DFT results

PbSnOH2 (space group Pmmn) | DFT-PBEsol | average volume per atom: 15.7 A^3/atom
hexagonal silver thiogallate (space group P-6m2, no. 187) | DFT (LDA) | average volume per atom: 21.4 A^3/atom [lab value: AgGaS2 (I-42d): volume = 21.30 Å³/atom (diffraction)]
MgB2Si2 (space group Pnnm) | DFT-PBE | average volume per atom: 14.0 A^3/atom
Sn3SSe5 (space group P3m1), -1.5% uniaxial strain along [0001] | HSEsol | calculated band gap: 0.99 eV [lab value: unstrained Sn3SSe5 (alloy, P-3m1): optical gap = 1.41 eV (300 K, piezoreflectance)]